{"compound": "β-GaAlO₃", "system": "ε_biax = -3% in the (001) plane, all other strains zero", "method": "DFT (PBEsol)", "average nearest-neighbor distance [Å]": 1.785, "minimum first-shell coordination distance d_min of O [Å]": 1.745, "longest O–neighbour distance in the first coordination sphere [Å]": 2.013}
{"compound": "NbW₃S₇Se", "space_group": "Pm, #6", "system": "-1% [100] uniaxial strain", "method": "DFT (PBEsol)", "DOS within ~0.4 eV of EF [states/eV per atom]": 0.233}
{"compound": "SrZrO₃", "space_group": "P4/mbm, #127", "method": "vdW-DF-C09", "V/N [Å³/atom]": 13.9, "expt.": "SrZrO3 (Pnma): volume = 13.79 Å³/atom (diffraction)"}
{"compound": "BeMg3O4", "space_group": "I-42m", "method": "WC", "electron effective mass [m_0]": 0.34}
{"compound": "HfTaSi", "space_group": "Amm2", "system": "+3% uniaxial strain along [010]", "method": "DFT (PBE)", "a [Å]": 4.413, "cell parameter along the b axis [Å]": 3.631, "lattice constant c [Å]": 13.24, "theoretical density [g/cm3]": 12.13, "average nearest-neighbor distance [Å]": 2.786, "minimum first-shell coordination distance d_min of Ta [Å]": 2.712}
{"compound": "Ta₃W₃C₅", "space_group": "Cm, #8", "system": "cell parameters taken from Hf₃W₃C₅", "method": "DFT (PBE)", "DOS within ~0.4 eV of EF [states/eV per atom]": 0.396}
{"compound": "GeSiO4", "space_group": "C2", "system": "at 4 GPa", "method": "HSE06@PBE", "calculated minimum direct band gap [eV]": 6.125}
{"compound": "Au₃Ag₂In₂Bi₃", "space_group": "C2/m, #12", "system": "under +3% shear between [100] and [010]", "method": "DFT (PBEsol)", "remark": "doubtful: the k-mesh, or the interpolation on it, may be too coarse", "DOS within ~0.2 eV of EF [states/eV per atom]": 0.422}
{"compound": "La₄RhNi₆Sb₆", "space_group": "Im3̄m, #229", "method": "DFT (PBE)", "E_f [eV per atom]": -0.61}
{"compound": "Ru", "system": "biaxially strained by +0.75% in the (101̄0) plane", "method": "GFN1-xTB (tight binding)", "V/N [Å³/atom]": 14.2, "expt.": "unstrained Ru (P63/mmc): volume = 13.57 Å³/atom (diffraction)"}
{"compound": "Sn", "space_group": "Ia3̄, #206", "system": "+2% [001] uniaxial strain", "method": "TPSS", "DOS within ~0.2 eV of EF [states/eV per atom]": 0.293}
{"compound": "HfZrNb₂Si₄", "space_group": "Pmmm, #47", "method": "DFT (PBEsol)", "theoretical density [g/cm3]": 7.214, "average nearest-neighbor distance [Å]": 2.627, "a [Å]": 3.695, "cell parameter along the b axis [Å]": 4.658, "lattice constant c [Å]": 7.594, "average distance from the Nb site to its 12 nearest neighbors [Å]": 2.847}
{"compound": "BaCaTi₂O₆", "space_group": "Fm3̄m, #225", "method": "DFT (PBEsol)", "V/N [Å³/atom]": 12.0}
{"compound": "defect chalcopyrite ZnGa2Se4", "space_group": "I-4", "method": "DFT (PBE)", "V/N [Å³/atom]": 25.1}
{"compound": "PdNiSi₂", "space_group": "Pmc2₁, #26", "system": "-2.4% [100] uniaxial strain", "method": "DFT (PBEsol)", "remark": "doubtful", "E(ε) − E(0) [meV/atom]": 2.427}
{"compound": "TiWNi₂Si₄", "space_group": "P2/m, #10", "method": "r2SCAN meta-GGA", "remark": "doubtful: it includes the strain energy of another functional's geometry", "E_f [eV per atom]": -0.31}
{"compound": "B2 LaZn", "system": "biaxially strained by -3% in the (111) plane", "method": "DFT (PBE)", "calculated Eg [eV]": 0.00, "expt.": "unstrained LaZn (B2, Pm-3m): band gap = 0 eV (a metal, no gap)"}
{"compound": "AgAuSn", "space_group": "I4/mmm, #139", "method": "DFT (PBEsol)", "DOS within ~0.2 eV of EF [states/eV per atom]": 0.349, "isotropic shear modulus μ (Hill approximation) [GPa]": 24.77, "VRH-averaged elastic modulus E [GPa]": 68.61, "elastic constant C11 [GPa]": 117.8, "elastic constant C12 [GPa]": 94.10, "elastic constant C13 [GPa]": 84.79}
{"compound": "TiBiFe₂O₆", "space_group": "R3, #146", "system": "pressure: 3 GPa", "method": "DFT (PBEsol)", "remark": "not the ground state", "a [Å]": 5.271, "lattice constant c [Å]": 14.03, "theoretical density [g/cm3]": 6.858, "average nearest-neighbor distance [Å]": 1.971, "minimum first-shell coordination distance d_min of Fe [Å]": 1.939, "longest Fe–neighbour distance in the first coordination sphere [Å]": 2.158}
{"compound": "TaSi₅Ge₆", "space_group": "P4̄m2, #115", "method": "DFT (PBEsol)", "V/N [Å³/atom]": 21.8}
{"compound": "Ag₂Cu₂PF", "space_group": "P4mm, #99", "system": "pressure: 20 GPa", "method": "DFT-LDA", "dilatation ΔV/V [%]": -17.05}
{"compound": "ordered Sn₀.₁Si₀.₄Ge₀.₅", "space_group": "I4̄, #82", "system": "+1% [001] uniaxial strain", "method": "GFN1-xTB (tight binding)", "calculated minimum direct band gap [eV]": 0.834}
{"compound": "TiNiAl₂", "space_group": "I4/mmm, #139", "system": "+4.5% axial strain along [001] at fixed cross-section", "method": "MACE-MPA-0 (machine-learned potential)", "E(ε) − E(0) [meV/atom]": 14.84, "uniaxial stress σ (positive in tension) [GPa]": 7.051}
{"compound": "CdI2-type SnSe₂", "method": "rev-vdW-DF2", "a [Å]": 3.866, "lattice constant c [Å]": 6.088, "theoretical density [g/cm3]": 5.830, "average nearest-neighbor distance [Å]": 2.746, "expt.": "a = 3.811, c = 6.137 Å (powder X-ray diffraction), density = 6.01 g/cm³ (trigonal)"}
{"compound": "Sn₂BiTaO₆", "space_group": "Pmm2, #25", "method": "MACE-MPA-0 (machine-learned potential)", "remark": "doubtful: it includes the strain energy of another functional's geometry", "E_f [eV per atom]": -1.84}
{"compound": "AgInSn₂", "space_group": "C2/m, #12", "method": "r2SCAN meta-GGA", "DOS within ~0.2 eV of EF [states/eV per atom]": 0.413, "mean Fermi velocity ⟨vF⟩ [10⁵ m/s]": 10.60}
{"compound": "CdI2-type HfS₂", "method": "HSE06 hybrid DFT", "calculated minimum direct band gap [eV]": 2.731}
{"compound": "YSc2N3", "space_group": "I4/mmm", "system": "+2.4% biaxial strain in the (001) plane", "method": "DFT (PBEsol)", "E(ε) − E(0) [meV/atom]": 16.96, "mean in-plane stress σ∥ (positive = tensile) [GPa]": 8.853}
{"compound": "ordered In₀.₅Ga₀.₅S", "space_group": "I222, #23", "method": "DFT (PBE)", "remark": "doubtful: the gap is so narrow that the bands may be inverted", "directionally averaged hole effective mass (harmonic mean) [m_0]": 0.545}
{"compound": "BiSb₃Te₆", "space_group": "R3m, #160", "system": "ε_biax = +1% in the (0001) plane, all other strains zero", "method": "PBE+D3(BJ)", "calculated Eg [eV]": 0.00, "expt.": "unstrained BiSb3Te6 (alloy, R-3m): band gap = 0.17 eV (FTIR absorption edge)"}
{"compound": "P₄O₃S₃", "space_group": "C2, #5", "method": "PBE+D3(BJ)", "E_f [eV per atom]": -0.77}
{"compound": "FeB-type TiSi", "space_group": "Pnma", "system": "-0.8% uniaxial strain along [010]", "method": "r2SCAN meta-GGA", "a [Å]": 6.534, "cell parameter along the b axis [Å]": 3.604, "lattice constant c [Å]": 4.997, "theoretical density [g/cm3]": 4.287, "average nearest-neighbor distance [Å]": 2.472, "minimum first-shell coordination distance d_min of Si [Å]": 2.382, "expt.": "TiSi (Pnma): a = 6.55, b = 3.64, c = 4.99 Å (published cell of synthetic TiSi, on the paper's own axes); unstrained TiSi (yeite, FeB type, Pnma): density = 4.24 g/cm³ (single crystal, calculated from EBSD cell and empirical formula)"}